Calculated properties

Within PET-OMAD-S (machine-learned potential), NaLiSe (F-43m) is found to have a transverse sound velocity vt of the polycrystalline aggregate of 1.996 km/s and a Debye temperature ΘD from the average sound velocity of 237.3 K.

CoRh2Al3 (P-3m1) was studied in GGA-PBEsol, where its transverse sound velocity vt of the polycrystalline aggregate equals 3.792 km/s and its Debye temperature ΘD from the average sound velocity equals 540.6 K.

Within GGA-PBEsol, zinc-blende GaSb (F-43m) (+0.75% uniaxial strain along [111]) is found to have a transverse sound velocity vt of the polycrystalline aggregate of 2.354 km/s and a Debye temperature ΘD from the average sound velocity of 254.4 K. Experiment gives GaSb (F-43m) a Debye temperature of 269 K (from the low-temperature elastic constants, on a single crystal). Experiment gives unstrained GaSb (F-43m) a transverse speed of sound of 2.52 km/s.

GaAlP2 (P3m1) was studied in GGA-PBEsol, where its transverse sound velocity vt of the polycrystalline aggregate equals 3.838 km/s and its Debye temperature ΘD from the average sound velocity equals 466.3 K.

Within GGA-PBEsol, Al4P3As (R3m) is found to have a transverse sound velocity vt of the polycrystalline aggregate of 4.029 km/s and a Debye temperature ΘD from the average sound velocity of 483.6 K.

Within GGA-PBEsol, MgZnO2 (Cm) is found to have a transverse sound velocity vt of the polycrystalline aggregate of 3.155 km/s and a Debye temperature ΘD from the average sound velocity of 463.6 K.

Within PET-OMAD-S (machine-learned potential), Li4SeS (P4/mmm) is found to have a transverse sound velocity vt of the polycrystalline aggregate of 3.440 km/s and a Debye temperature ΘD from the average sound velocity of 446.5 K.

Within PET-OMAD-S (machine-learned potential), TiMo2B6 (R-3m) is found to have a transverse sound velocity vt of the polycrystalline aggregate of 5.164 km/s and a Debye temperature ΘD from the average sound velocity of 831.6 K.

Within GGA-PBEsol, Na2PtH4 (I4/mmm) (+2% biaxial strain in the (001) plane) is found to have a transverse sound velocity vt of the polycrystalline aggregate of 1.688 km/s and a Debye temperature ΘD from the average sound velocity of 236.6 K.

Within GGA-PBEsol, K4H3Cl (Pm-3m) is found to have a transverse sound velocity vt of the polycrystalline aggregate of 2.595 km/s and a Debye temperature ΘD from the average sound velocity of 291.9 K.

Cd4TeSe3 (Cm) was studied in PET-OMAD-S (machine-learned potential), where its transverse sound velocity vt of the polycrystalline aggregate equals 1.576 km/s and its Debye temperature ΘD from the average sound velocity equals 170.9 K.

Cs4IBr3 (Im-3m) was studied in PET-OMAD-S (machine-learned potential), where its transverse sound velocity vt of the polycrystalline aggregate equals 1.346 km/s and its Debye temperature ΘD from the average sound velocity equals 130.0 K.